c-BP
functional: DFT (PBE)
average volume per atom: 11.7 Å^3/atom
lab value: volume 11.68 Å³/atom (diffraction)

ordered BaZr0.5Ti0.5O3 (P4/mmm)
functional: LAK
calculated smallest direct gap: 3.077 eV

CHfMoN (P3m1)
functional: DFT (PBEsol)
average volume per atom: 10.9 Å^3/atom

rock-salt HfN
functional: LAK
near-Fermi-level density of states (DOS, window half-width ≈ 0.4 eV): 0.291 states/eV per atom

Na2SrSiS4 (P-421m)
functional: DFT (r2SCAN)
density ρ: 2.181 g/cm³
average nearest-neighbor distance: 2.387 Å
cell length a: 6.855 Å
lattice parameter c: 9.393 Å
lab value: Na2SrSiS4 (trigonal, R3c): density 2.638 g/cm³ (calculated from X-ray cell)

ordered TiS0.25Se0.25Te1.5, 2D sheet
functional: PBE+D3(BJ)
calculated band gap Eg: 0.00 eV

cubic InP (F-43m)
functional: GW (G₀W₀@PBE)
calculated smallest direct gap: 0.940 eV
lab value: band gap 1.35 eV (sphalerite, at Γ)

GaAl3O6 (R-3)
functional: HSE03
calculated smallest direct gap: 6.416 eV
lab value: GaAl3O6 (alloy, R-3c): band gap 7.88 eV (film, XPS energy-loss onset)

C5Nb4Ti4 (Cm), (001) biaxial strain, ε = +2.4%
functional: DFT (PBEsol)
cell length a: 10.82 Å
lattice constant b: 6.298 Å
lattice parameter c: 6.070 Å
density ρ: 6.167 g/cm³
average nearest-neighbor distance: 2.133 Å
shortest Ti–neighbor distance in the first coordination shell: 2.103 Å

Ge3IrLa (I4mm), using the LaFeGe3 cell parameters
functional: DFT (PBEsol)
out-of-plane (c-axis) ρλ product: 16.37 10⁻¹⁶ Ω m²

AuCuIn4Sn4 (C2)
functional: DFT (PBEsol)
E_form: -0.07 eV atom⁻¹

ordered InGa0.5Al0.5O3 (R3), (10-10) biaxial strain, ε = +3%
functional: SevenNet-0+D3(BJ) (machine-learned potential)
E_strained − E_unstrained: 15.88 meV atom⁻¹
mean in-plane stress σ∥ (positive = tensile): 7.414 GPa